Simulation summary

compound; space group; case; functional; remark; net moment [μB/atom]; experimental value
L10 CoPt(110) slab; P4/mmm, no. 123; film 7.5 angstroms in thickness; PBE; -; 1.16; -
Ni4MgMnSn2; P4/mmm; -; r2SCAN; -; 0.54; -
LiMnPO4(100) slab; I-4, no. 82; film 9.7 angstroms in thickness; PBEsol; -; 0.71; -
Al2MnCu; P4/mmm, no. 123; -; PBE; -; 0.56; -
LiCoPO4; I-4; (100) surface, 11.9 Å film; WC; -; 0.43; -
CoCuAl(110) slab; F-43m, no. 216; film 9.7 angstroms in thickness; LDA; doubtful: the run may have ended in a false, metastable or unconverged electronic or spin state; 0.04; -
CoNiCu; I4mm, no. 107; -; PBEsol; -; 0.75; -
AgCrS2(11-20) slab; R3m, no. 160; film 5.3 angstroms in thickness; r2SCAN; -; 0.75; -
MnNiAl2(110) slab; P4/mmm, no. 123; film 4.0 angstroms in thickness; LDA; -; 0.77; -
SrRuO3; I4/mcm; -; r2SCAN; -; 0.41; SrRuO3 (orthorhombic distorted perovskite (GdFeO3 type), Pnma): saturation moment per atom 0.28 μB (high-field magnetization)
MnCoAl2; -; (110) film, about 8 Å thick, with Sn for the outermost Al; optB86b-vdW; -; 0.53; -
full-Heusler MnNi2Sb; -; -; LDA; -; 0.92; saturation moment per atom 0.8175 μB (low-temperature magnetization)